Formula & Space group & System & Method & Remark & Calculated smallest direct gap [eV] & expt. \\
\hline
Sr₃In₂As₄ & No. 12 & (010) slab, 8.7-Å-thick slab & rev-vdW-DF2 & - & 0.379 & - \\
SnHgS₂ & No. 164 & - & HSE & - & 1.033 & - \\
Ca₂H₃Br & No. 164 & - & HISS & - & 3.297 & - \\
Hf₂Sn₃S₉Se & No. 8 & nanosheet, 1 monolayer & HSE06+D3(BJ) & - & 2.224 & - \\
MgCdZn₂Te₄ & No. 156 & (11-20) slab, 11.0-Å-thick slab & HISS & - & 3.030 & - \\
In2SeS & Pmn21 & - & revTPSS & - & 1.703 & - \\
Ag2SiTe3 & P21/c & (010) surface, 3.6 Å film & HSE & - & 2.241 & - \\
CaAl₂Te₄ & No. 97 & - & r²SCAN & - & 1.850 & - \\
Sn₃S₂Se₄ & No. 12 & - & DFT-LDA & - & 0.747 & - \\
In₂HfCl₂Br₄ & No. 12 & (001) slab, 17.9-Å-thick slab & HSE & - & 3.873 & - \\
MgAgP & No. 216 & (110) slab, 8.6-Å-thick slab & HSE & - & 0.789 & - \\
Cs2AgIrCl6 & Fm-3m & - & GGA-PBEsol & - & 0.445 & - \\
Cu₂MoSe₄ & No. 121 & - & optB86b-vdW & - & 1.108 & - \\
TlGaSe2 & I4/mcm & - & evGW0@PBEsol & - & 1.162 & - \\
Lu₂CAt₂ & No. 164 & - & HSE06+D3 & - & 1.779 & - \\
PbSnTe2 & - & (11-20) film, about 9 Å thick ({110} on the underlying cubic axes), with S for the outermost Te & HSE & - & 1.315 & - \\
trilithium tantalate & No. 12 & (010) slab, 7.6-Å-thick slab & HISS+SOC & - & 4.305 & bulk Li3TaO4 (alloy, Fm-3m): smallest direct gap = 4.95 eV (diffuse reflectance) \\
CsScGeBr₆ & No. 149 & (11-20) slab, 14.0-Å-thick slab & HSE & - & 3.942 & - \\
hexagonal LaH₃O₃ & - & (0001) slab, 9.5-Å-thick slab & GW (G0W0 from PBEsol) & doubtful & 6.374 & - \\
KSnH & No. 40 & - & HSE & - & 0.962 & - \\
CaMgTaN₃ & No. 11 & - & r²SCAN & - & 1.392 & - \\
Ba₂Cu₂Cd₂S₅ & No. 12 & - & HISS+SOC & - & 2.668 & band gap = 2.21 eV (UV-vis diffuse reflectance) \\
Ca₃Ag₂F₈ & No. 10 & (100) slab, 13.3-Å-thick slab & HSE & - & 3.902 & - \\
W₂MoS₄Te₂ & No. 8 & nanosheet, 2L & HSE12s & - & 0.868 & - \\